YSc2AlN4 (Cmmm) by DSH → calculated largest gap near E_F 1.423 eV, calculated occupied-unoccupied gap 1.423 eV
Rh₂Sn(001) slab (No. 62), film 12.0 angstroms in thickness by HSE06 → calculated band gap 0.00 eV
KNaPdS₂(010) slab (No. 36), film 22.0 angstroms in thickness by PBEsol → electron affinity χ 3.38 eV
Hf₂Ti₃Ge₄(010) slab (No. 14), film 10.3 angstroms in thickness by r²SCAN → D(E) averaged from about 0.2 eV below to about 0.2 eV above E_F 0.683 states/eV per atom
Ta₃Ru₂Al (No. 123), neutral V_Al, 24-atom cell, μ_i = μ_i(pure element) by HSE06 (remark: doubtful: it includes the strain energy of another functional's geometry) → formation energy 3.06 eV
W₃CrCN₃ (No. 156), neutral Cr_W (site 2 of 3), 32 atoms per supercell by r²SCAN → average outward relaxation of the first-neighbor shell around the defect -0.024 Å, largest displacement magnitude among host-lattice atoms 0.079 Å
Ba₂GeTe₂F₂ (No. 115), neutral V_F (site 1 of 2), 28 atoms per supercell by r²SCAN → calculated largest gap near E_F 0.691 eV, calculated occupied-unoccupied gap 0.000 eV
Sr2Ag4In3Al (P-4m2), neutral Ag-on-In antisite (4-fold site), 30-atom cell, from the pure elements by r²SCAN → formation energy 0.57 eV
TiNbN₂ (No. 10), neutral V_Nb (site 1 of 2), 24-atom cell, μ_i = μ_i(pure element) by PBEsol → formation energy 1.77 eV
La₂Au₄Al₃Si (No. 115), Pt_Au (site 1 of 3), substituted fraction x = 1/16 by r2SCAN+D3(BJ)-ATM+SOC (remark: doubtful: it includes the strain energy of another functional's geometry) → substitution energy E_sub -0.70 eV
MoIr₄Cu₃Al₄(100) slab (No. 5), film 12.2 angstroms in thickness by r2SCAN+SOC (remark: doubtful: it includes the strain energy of another functional's geometry) → E_surf 2.27 J/m2
CuRhF₆ (No. 148), neutral Rh_Cu, 32 atoms per supercell by r2SCAN-L → total magnetization of the cell 6 Bohr magnetons, maximum atom-resolved spin moment 0.882 Bohr magnetons
ScTi₂N₃(010) slab (No. 71), film 4.3 angstroms in thickness by LDA → D(E) averaged from about 0.2 eV below to about 0.2 eV above E_F 0.483 states/eV per atom
BaCaSi(100) slab (No. 62), film 8.4 angstroms in thickness by HSE06 → workfunction 3.62 eV
Ru(0001) slab (No. 166), film 4.3 angstroms in thickness by r²SCAN → E_surf 2.64 J/m2
Nb₁₅Rh (No. 221), Sc_Nb (site 4 of 4), substituted fraction x = 1/30 by r²SCAN → cell length a 6.574 Å, doped-site bond distance d_avg, averaged over the 8 nearest neighbours 2.894 Å, change in average atomic volume 0.643 %
Ag₅Se₄(101) slab (No. 87), film 11.8 angstroms in thickness by r²SCAN (remark: doubtful: the cells may differ in a second way, such as a distortion that only some of them made, so their differences needn't come from the stated change) → workfunction 5.41 eV
B1 PbSe, Pd_Pb, substituted fraction x = 1/16 by optB88-vdW (remark: doubtful: the moment doesn't fit the electron count, so bands are partly filled on this k-mesh) → total magnetization of the cell 1.428 Bohr magnetons, maximum atom-resolved spin moment 0.560 Bohr magnetons
hexagonal MnCoGe (P63/mmc), Ga substituting for Ge, 1 in 12 by r²SCAN → cell length a 4.065 Å, cell parameter along the c axis 5.330 Å, doped-site bond distance d_avg, averaged over the 11 nearest neighbours 2.612 Å, change in average atomic volume -0.042 %
Mn₂FeGaN (No. 123), vanadium-for-manganese substitution, substituted fraction x = 1/12 by rMS-RPBEl (remark: doubtful) → D(E) averaged from about 0.4 eV below to about 0.4 eV above E_F 0.652 states/eV per atom, spin polarisation of the electronic states near the Fermi level -20.44 %, total magnetization of the cell 22.85 Bohr magnetons, maximum atom-resolved spin moment 2.350 Bohr magnetons
B₂PSb (No. 160), Si_P (site 2 of 2), substituted fraction x = 1/18 by PBEsol (remark: doubtful) → substitution energy E_sub 0.36 eV
Zr₃NbPd₂, (110) slab, ~10 Å thick ({110} of the parent cubic lattice), outermost Pd replaced by Cu by HSE06 → workfunction 3.97 eV
YPd₅Si (No. 123), neutral Si_Pd (11-fold site), 28-atom cell, μ_i = μ_i(pure element) by optB88-vdW (remark: doubtful: it includes the strain energy of another functional's geometry) → formation energy 2.01 eV
Cd₅OS₄(100) slab (No. 119), film 6.1 angstroms in thickness by HSE06 → average nearest-neighbour interatomic distance 2.387 Å, shortest interatomic distance 2.161 Å
Mg₂NiS₂O₂ (No. 65) by LDA → mean atomic volume 12.6 Å³ per atom
La₅Ru₃Al₂ (No. 199), neutral Alᵢ, 40-atom cell, μ_i = μ_i(pure element) by TM (remark: doubtful: it includes the strain energy of another functional's geometry) → formation energy 1.52 eV
CrPd5P (P4/mmm) by PBEsol+DMFT → maximum long-time d-shell magnetic moment in the paramagnetic phase 4.211 Bohr magnetons, largest unscreened (instantaneous) d-shell local moment 4.321 Bohr magnetons
ZnCdTaN₃ (No. 12) by PET-OMAD-S (machine-learned potential) → mean atomic volume 11.4 Å³ per atom
B₄PAsSb₂ (No. 25), N_As, substituted fraction x = 1/8 by HSE06 (remark: doubtful: it includes the strain energy of another functional's geometry) → substitution energy E_sub 2.20 eV
2H-NbSe₂ (No. 194) by r2SCAN+D3(BJ)-ATM → D(E) averaged from about 0.4 eV below to about 0.4 eV above E_F 0.706 states/eV per atom
GdAlO3 perovskite (Pnma), (100) surface, 10.6 Å film by r²SCAN → calculated band gap 3.88 eV [measured: bulk GdAlO3 (Pnma): optical gap 7.08 eV (host exciton energy)]
Na₂CdSnS₄ (No. 82) by r²SCAN → formation enthalpy -0.97 eV/atom